Calculated properties

Within MACE-MPA-0 (machine-learned potential), InAsO4 (P3121) is found to have an isotropic shear modulus μ (Hill approximation) of 12.63 GPa, a VRH-averaged elastic modulus E of 31.17 GPa, a second-order elastic constant C11 of 30.49 GPa, a second-order elastic constant C12 of 10.57 GPa, a second-order elastic constant C13 of 12.21 GPa and a second-order elastic constant C33 of 49.24 GPa.

Within PET-MAD-S 1.6 (machine-learned potential), Li4AsH (I41/a) is found to have a second-order elastic constant C44 of 24.31 GPa, an isotropic Poisson ratio (VRH) of 0.269, a polycrystalline P-wave velocity of 5.020 km/s, a polycrystalline transverse sound velocity of 2.823 km/s and a θD from the mean sound velocity of 377.1 K.

Within GGA-PBEsol, Zr4CN3 (R-3m) is found to have an a-axis lattice constant of 3.243 Å, a lattice parameter c of 31.77 Å, a theoretical density of 7.212 g/cc, a mean NN distance of 2.285 Å, a shortest center-to-vertex distance in the N coordination polyhedron of 2.279 Å and a longest center-to-vertex distance in the N coordination polyhedron of 2.320 Å.

Within MACE-MPA-0 (machine-learned potential), galena (PbS) (Fm-3m) ((001) plane strained biaxially by +0.75%) is found to have an E_strain of 1.161 meV/atom and a mean biaxial stress (tension positive) of 0.890 GPa.

Within MACE-MPA-0 (machine-learned potential), Sn2Co2Ni (P3m1) is found to have an E_form of -0.02 eV atom⁻¹.

K3P (P63/mmc) was studied in GGA-PBEsol, where its computed Eg^dir equals 0.326 eV.

RbF (F-43m) was studied in GGA-PBE, where its V/N equals 31.1 Å³/atom. In experiments on RbF (Fm-3m), the volume is 22.43 Å³/atom (diffraction).

Within GGA-PBEsol, ScInAu2F6 (Fm-3m) is found to have an electronic DOS in a window of about ±0.2 eV centered on the Fermi energy of 0.349 states/eV per atom.

Within DFT-LDA, SiO2 (I-4) (remark: doubtful) is found to have a V/N of 14.2 Å³/atom. In the lab, SiO2 (P3121) shows a volume of 12.56 Å³/atom (diffraction).

ZrTaSe2 (P-6m2) was studied in r²SCAN (remark: without LO-TO splitting), where its highest-frequency Γ mode without LO–TO splitting equals 287 1/cm.

Al2GaCu2 (P3m1) (under 2 GPa pressure) was studied in GGA-PBEsol, where its V/N equals 14.2 Å³/atom.

Mg2CdZnO4 (P4/mmm) (-1% uniaxial strain along [110]) was studied in HSE06@PBE, where its computed band-gap energy equals 1.67 eV.